DFT results

Formula  Space group  Case  Functional  Volume per atom [Å³/atom]  experimental value
rock-salt PbSe  Fm-3m  +1.6% uniaxial strain along [110]  DFT-LDA  27.2  unstrained PbSe (Fm-3m): volume = 28.71 Å³/atom (diffraction)
monoclinic SnSi2O6  C2, no. 5  -  DFT (PBEsol)  14.2  -
Ru2SnSeS2  Pc  -1% biaxial strain in the (010) plane  DFT (PBE)  17.9  -
2H-CuGaO2  P63/mmc  -  vdW-DF-cx  11.1  CuGaO2 (R-3m): volume = 11.32 Å³/atom (diffraction)
tetragonal PbCdTe2  P4/mmm, no. 123  P = 4 GPa  PET-OMat-S (machine-learned potential)  29.8  -
tetragonal Pt5B  I4/mmm, no. 139  -  PET-OMat-S (machine-learned potential)  14.6  -
rhombohedral Pb2Nb3Ta3  R32, no. 155  (0001) in-plane biaxial strain of +1.2%  DFT (PBE)  19.5  -
trigonal Al2LuLaO6  P-3m1, no. 164  -  PET-OMat-S+D3(BJ) (machine-learned potential)  12.3  -